HSE06 predicts that titanium carbide [P3m1] (remark: doubtful: the gap is so narrow that the bands may be crossed or inverted) has a calculated minimum direct band gap of 0.637 eV. r2SCAN0 predicts that ceria (CeO2) (-1% isotropic strain within the (111) plane) has a calculated minimum direct band gap of 4.808 eV. In experiments on unstrained CeO2 (fluorite, Fm-3m), the smallest direct gap is 3.37 eV (powder, diffuse reflectance).